Simulation summary

With GGA-PBEsol, we obtain for the (001) surface of Ti4Pd4Au3 (I4/mmm) (15.7 Å film) a surface energy of 2.18 J m⁻².
Calculations on the (0 1 0) surface plane of Ge₃SSeTe (Cm) (thickness t = 5.9 Å) with LDA yield a VBM depth below vacuum of 4.91 eV.
With GGA-PBEsol, we obtain for a neutral Al-on-Sc antisite (site 3 of 3) in Sc3In3AlN7 (R3m) (42-atom cell, from the pure elements) an energy of formation of 1.92 eV.
With r²SCAN, we obtain for Re substituting for Au in NbAu2 (P6/mmm) (8.33% Re) a density of states within about 0.4 eV of the Fermi energy of 0.515 states/eV per atom.
Calculations on Cs₂RuO₂Cl₄ (I4/mmm) with HSE yield a calculated lowest direct bandgap of 3.273 eV.
Calculations on a hafnium atom occupying a scandium lattice site in Sc₄TiAl₃ (P4/mmm) (sublattice concentration 1/16) with GGA-PBEsol yield a density of states within about 0.4 eV of the Fermi energy of 0.770 states/eV per atom, a spin polarization near the Fermi level of 4.73 %, a total spin moment ms of the cell of 11.5 Bohr magnetons and a maximum local spin moment of 1.647 Bohr magnetons.
With r²SCAN, we obtain for the (0 1 0) surface plane of ordered GaP₀.₂As₀.₄Sb₀.₄ (Cm) (thickness t = 6.1 Å) a mean nearest-neighbour (NN) spacing of 2.451 Å, a film thickness measured between the outermost atomic centers of 4.808 Å and a minimum interatomic distance of 2.326 Å.
Calculations on a tellurium atom occupying a selenium lattice site (site 2 of 2) in ordered ZnS₀.₂₅Se₀.₇₅ (P4̄m2) (sublattice concentration 1/12) with RS-DDH yield a calculated widest band gap in the vicinity of the Fermi level of 2.509 eV and a calculated HOMO-LUMO energy gap ΔEHL of 2.509 eV.
Calculations on V substituting for Ta in HfZrTa2Ge2 (I4mm) (1 in 10) with r²SCAN yield a density of states within about 0.4 eV of the Fermi energy of 0.449 states/eV per atom.
Calculations on WO₃ (P6₃22) with GGA-PBEsol yield an average volume per atom of 11.9 A^3/atom. Measurements on WO3 (P21/c) find a volume of 13.22 Å³/atom (diffraction).
With vdW-DF-C09, we obtain for a sheet of WMo2Se3Te3 (remark: doubtful) a VBM depth below vacuum of 5.03 eV.
With GGA-PBEsol, we obtain for the (112̄0) surface plane of LaZnPS (R3̄m) (thickness t = 10.8 Å) a VBM depth below vacuum of 4.30 eV.
Calculations on MoNiP (Pnma) with r²SCAN-L yield a density of states within about 0.4 eV of the Fermi energy of 0.754 states/eV per atom.
Calculations on P substituting for Te in Zr6AlTe2 (P31m) (1 in 6) with LDA yield a density of states within about 0.4 eV of the Fermi energy of 0.713 states/eV per atom.
With GGA-PBEsol, we obtain for the (11-20) surface of CaTlSbCl6 (P312) (7.0 Å film) a surface energy of 0.18 J m⁻².
Calculations on a lead atom occupying a bismuth lattice site in Sr₃Pd₄Bi₂Sb₂ (P3̄m1) (sublattice concentration 1/8) with PET-OMat-S (machine-learned potential) yield a ΔE_sub of -0.05 eV.
Calculations on CaZn₂Bi₂ (P3̄m1) with PET-OMat-S (machine-learned potential) yield a formation enthalpy of -0.24 eV/atom.
With r²SCAN, we obtain for a gallium atom occupying an aluminum lattice site in C15 LaAl₂ (sublattice concentration 1/16) a density of states within about 0.4 eV of the Fermi energy of 0.550 states/eV per atom.
With r²SCAN, we obtain for a neutral copper vacancy (site 2 of 3) in La₂Cu₄Zn₃In (P4̄m2) (30-atom host supercell) a density of states within about 0.4 eV of the Fermi energy of 0.633 states/eV per atom.
With LDA, we obtain for a molybdenum atom occupying a tantalum lattice site in TaFeAs (Pnma) (sublattice concentration 1/8) (remark: doubtful: it includes the strain energy of another functional's geometry) a ΔE_sub of 0.81 eV.
Calculations on the (101̄0) surface plane of Hf₃Ir₂RhAl₃ (P6̄2m) (thickness t = 6.2 Å) with MS-PBEl yield a density of states within about 0.2 eV of the Fermi energy of 0.797 states/eV per atom.
Calculations on a neutral W vacancy (site 2 of 3) in Ta2W5Mo (Pbam) (32-atom cell, from the pure elements) with r²SCAN yield an energy of formation of 4.98 eV.
Calculations on Ti₈Co₇Ir (I4/mmm) with HSE12 yield a density of states within about 0.4 eV of the Fermi energy of 0.322 states/eV per atom, a spin polarization near the Fermi level of 61.06 % and a maximum local spin moment of 1.852 Bohr magnetons.
Calculations on Mo₂N₃ (Cm) with GGA-PBEsol yield a calculated HOMO-LUMO energy gap ΔEHL of 0.000 eV.
Calculations on the (0 1 0) surface plane of BeGeN₂ (Pna2₁) (thickness t = 5.9 Å) with GGA-PBEsol yield a VBM depth below vacuum of 6.11 eV.
With HSE, we obtain for the (112̄0) surface plane of CuIrS₂ (R3̄m) (thickness t = 14.3 Å) an electron affinity χ of 4.61 eV.
With DD-RSH-CAM, we obtain for a zinc atom occupying an aluminum lattice site in δ-LiAlO₂ (sublattice concentration 1/10) a calculated widest band gap in the vicinity of the Fermi level of 6.834 eV, a total spin moment ms of the cell of 1 Bohr magnetons and a maximum local spin moment of 0.299 Bohr magnetons.
Calculations on the (1 1 0) surface plane of Ti₄Fe₅Ga (P4/mmm) (thickness t = 6.2 Å) with r²SCAN (remark: doubtful) yield a work function Φ of 4.53 eV.
With HSE, we obtain for a silver atom occupying a mercury lattice site in Mg₃HgZn₂Te₆ (P3m1) (sublattice concentration 1/4) (remark: doubtful) a total spin moment ms of the cell of 0.000 Bohr magnetons and a maximum local spin moment of 0.000 Bohr magnetons.
Calculations on Co₃Al₂Si (P4/mmm) with HISS yield a total magnetic moment per atom of 0.35 μB/atom.
Calculations on the (1 0 0) surface plane of Z phase (TaCrN) (thickness t = 7.5 Å) with r²SCAN (remark: doubtful: it includes the strain energy of another functional's geometry) yield a surface energy of 3.63 J m⁻².
Calculations on RuCoCu₂ (P4/mmm) with r²SCAN (remark: doubtful) yield a shear modulus (VRH average) of 49.15 GPa, a polycrystalline Young's modulus (Hill) of 135.9 GPa, an elastic tensor component C11 of 284.1 GPa, an elastic tensor component C12 of 147.2 GPa, an elastic tensor component C13 of 159.0 GPa and an elastic tensor component C33 of 244.3 GPa.